| formula | symmetry | system | theory | remark | highest optical phonon frequency at Γ [cm^-1] | measured |
|---|---|---|---|---|---|---|
| MoSi2-type CuHf₂ | I4/mmm, tetragonal | using the Hf₂Pd cell parameters | DFT-PBEsol | without LO-TO splitting | 157 | - |
| tetragonal Mg₃SeTe₂ | I4̄m2, tetragonal | - | MACE-MPA-0 (machine-learned potential) | without LO-TO splitting | 273 | - |
| NbCoPb | F-43m | +1.5% biaxial strain in the (110) plane | DFT-PBE | without LO-TO splitting | 218 | - |
| rhombohedral ordered Sc₀.₅In₀.₅N | R3̄m, rhombohedral | under biaxial strain of +3% in the (112̄0) plane, other dimensions fixed | DFT-PBEsol | without LO-TO splitting | 537 | - |
| orthorhombic ordered Mg₀.₅Zn₀.₅O | Pmc2₁, orthorhombic | +3% axial strain in the [100] direction | PET-MAD-S 1.6 (machine-learned potential) | without LO-TO splitting | 558 | - |
| tetragonal AlGa₂In₂N₅ | I4̄m2, tetragonal | - | PET-OMAD-S (machine-learned potential) | without LO-TO splitting | 697 | - |
| monoclinic TiNi | - | biaxial ε∥ = -4.5%, (010) plane | PET-MAD-S 1.6 (machine-learned potential) | without LO-TO splitting | 274 | - |
| CaMgPt3O8 | R3m | - | MACE-MPA-0 (machine-learned potential) | without LO-TO splitting | 589 | - |
| rhombohedral ZnSiN₂ | R3m, rhombohedral | - | PET-OMAD-S (machine-learned potential) | without LO-TO splitting | 1005 | - |
| rock-salt InN | Fm-3m | - | DFT-r2SCAN | without LO-TO splitting | 284 | InN (F-43m): highest zone-centre phonon = 457 cm⁻¹ (film, Raman scattering) |
| L10 ZnPt | P4/mmm, tetragonal | under biaxial strain of +1% in the (001) plane, other dimensions fixed | SevenNet-l3i5 (machine-learned potential) | without LO-TO splitting | 173 | - |
| orthorhombic AlPS₄ | I222, orthorhombic | biaxial ε∥ = +1.6%, (001) plane | DFT (LDA) | without LO-TO splitting | 579 | - |
| rock-salt BaSe | Fm3̄m, cubic | biaxial ε∥ = +2.4%, (001) plane | DFT-PBEsol | without LO-TO splitting | 117 | unstrained BaSe (Fm-3m): highest zone-centre phonon = 100 cm⁻¹ (infrared reflection TO mode) |
| TiO2 | Fd-3m | +1.5% biaxial strain in the (001) plane | DFT-PBE | without LO-TO splitting | 960 | unstrained TiO2 (rutile, P42/mnm): highest zone-centre phonon = 826 cm⁻¹ (single crystal, B2g mode) |
| SnGe | P63mc | +2.4% biaxial strain in the (11-20) plane | PET-OMAD-S (machine-learned potential) | without LO-TO splitting | 216 | - |
| elpasolite Cs2NaYBr6 | Fm-3m | - | MACE-MPA-0 (machine-learned potential) | without LO-TO splitting | 189 | - |